We ran r²SCAN+rVV10 on HgThMoSe$_6$ [P$\bar{4}$] and found that its E$_f$ is -0.56 eV per atom.
When SrPbHf2O6 [R3] is calculated with r²SCAN, the E$_f$ is -3.20 eV per atom.
We ran r²SCAN on Ba$_5$B$_{29}$O$_4$ [C2] and found that its E$_f$ is -0.91 eV per atom.
We ran r²SCAN+rVV10 on Mo$_{25}$Te$_8$ [I4/m] (no spin) and found that its E$_f$ is 0.06 eV per atom.
We ran r²SCAN+rVV10 on Ag$_2$TaSbO$_6$ [Pbca] and found that its E$_f$ is -1.72 eV per atom.
We ran r²SCAN on Mo$_7$C$_2$ [I4/mmm] and found that its E$_f$ is 0.10 eV per atom.
When Ag3GaSnO5 [P31m] is calculated with r²SCAN+rVV10, the E$_f$ is -1.17 eV per atom.
When Si$_3$BP$_5$ [P3m1] is calculated with r²SCAN+rVV10, the E$_f$ is -0.14 eV per atom.
We ran r²SCAN+rVV10 on WNi$_3$P$_4$ [P6$_3$/mmc] and found that its E$_f$ is -0.47 eV per atom.
When Ba$_2$Mg$_3$O$_5$ [P4/nmm] is calculated with r²SCAN, the E$_f$ is -2.83 eV per atom.
We ran r²SCAN on η-Mo$_3$Mn$_3$C and found that its E$_f$ is -0.05 eV per atom.
We ran r²SCAN on V12Mo3C14 [P63/mcm] and found that its E$_f$ is -0.51 eV per atom.
We ran r²SCAN+U on VO2 [Pmma] and found that its E$_f$ is -2.46 eV per atom. In experiments on VO2 (P21/c), the formation enthalpy is -714.1 kJ/mol (298 K).
We ran r²SCAN+U on chromium vanadate [Cc] and found that its E$_f$ is -2.33 eV per atom.
When NbRuS$_4$ [C2/c] is calculated with r²SCAN+rVV10, the E$_f$ is -0.91 eV per atom.
We ran r²SCAN on NdCr$_2$Fe$_2$Al$_8$ [Fmmm] and found that its E$_f$ is -0.30 eV per atom.
When Y$_2$TiAl [P2$_1$/m] is calculated with r²SCAN, the E$_f$ is -0.21 eV per atom.
When MgAuInS2 [P21/m] is calculated with r²SCAN+rVV10, the E$_f$ is -0.79 eV per atom.
When SnGeSiS$_6$ [P$\bar{1}$] is calculated with r²SCAN+rVV10, the E$_f$ is -0.48 eV per atom.
We ran r²SCAN on chromium(II) selenide [I4/mmm] and found that its E$_f$ is -0.55 eV per atom.
We ran r²SCAN+rVV10 on AuMoTe$_4$ [P2$_1$] (no spin) and found that its E$_f$ is -0.12 eV per atom.
We ran r²SCAN on Ca$_2$YP [P4/nmm] and found that its E$_f$ is -0.93 eV per atom.
When lithium hexafluoroaluminate [Pm$\bar{3}$n] is calculated with r²SCAN0, the E$_f$ is -3.52 eV per atom. As measured, Li3AlF6 (C2/c) has a formation enthalpy of -3384 kJ/mol (298 K, NIST-JANAF thermochemical tables).
We ran r²SCAN on Ca3OsO6 [P21/c] and found that its E$_f$ is -2.52 eV per atom.
When GaTi2SiN5 [P21/c] is calculated with r²SCAN, the E$_f$ is -1.29 eV per atom.
We ran r²SCAN+rVV10 on CuSnOF$_7$ [P1] and found that its E$_f$ is -2.00 eV per atom.
We ran r²SCAN on Gd$_2$RuO$_5$ [C2/m] and found that its E$_f$ is -2.80 eV per atom.
When Tl3In2O5(OH)5 [Pmn21] is calculated with r²SCAN+rVV10, the E$_f$ is -1.21 eV per atom.
When ZnAlPO [P1] is calculated with r²SCAN+rVV10, the E$_f$ is -1.49 eV per atom.
We ran r²SCAN+U on Co$_3$O$_2$(BO$_3$) [Pbam] and found that its E$_f$ is -1.66 eV per atom.
We ran r²SCAN+rVV10 on Rh3PtIn2Sb2 [Pm] and found that its E$_f$ is -0.48 eV per atom.
We ran r²SCAN on Ga$_5$AlAs$_6$ [P6$_3$cm] and found that its E$_f$ is -0.48 eV per atom.